First-principles data

Ba1 Cr2 O6 Sr1 (Fm-3m, no. 225) was studied in PBE (remark: not the ground state; doubtful: it includes the strain energy of another functional's geometry), where its ΔH_f equals -2.45 eV per atom.

Sn2ZrTiO6 (P4/mmm) was studied in SevenNet-0 (machine-learned potential), where its ΔH_f equals -2.24 eV per atom.

Ga1 In1 O3 (C2/m, no. 12) was studied in PBEsol, where its ΔH_f equals -1.72 eV per atom.

Within rev-vdW-DF2, CdCl2-type nickel(II) iodide (remark: not the ground state) is found to have a ΔH_f of -0.41 eV per atom. Measurements on it find a formation enthalpy of -96.42 kJ/mol, or -0.3331 eV/atom (298.15 K, value selected in a critical review of measurements).

Within vdW-DF, Ti2W2NiCu3 (I4mm) is found to have a ΔH_f of 0.08 eV per atom.

Within PET-OMat-S (machine-learned potential), HfVMo2 (P2/m) is found to have a ΔH_f of 0.04 eV per atom.

Within PET-OMat-S (machine-learned potential), Ge1 Nb1 Si3 V3 (Pm, no. 6) is found to have a ΔH_f of -0.27 eV per atom.

Within PBE, Lu1 Nb1 O8 Si2 (I-4m2, no. 119) (remark: doubtful: it includes the strain energy of another functional's geometry) is found to have a ΔH_f of -2.81 eV per atom.

Pr2FeS4 (R-3m) was studied in PBE, where its ΔH_f equals -1.65 eV per atom.

Within r2SCAN, Ge3 S2 Se1 (P-3m1, no. 164) is found to have a ΔH_f of -0.15 eV per atom.

Within MACE-MPA-0 (machine-learned potential), gold dioxide (Fd-3m, no. 227) is found to have a ΔH_f of 0.09 eV per atom.

Within PET-OMat-S (machine-learned potential), Cl1 Co2 P1 (P3m1, no. 156) is found to have a ΔH_f of -0.12 eV per atom.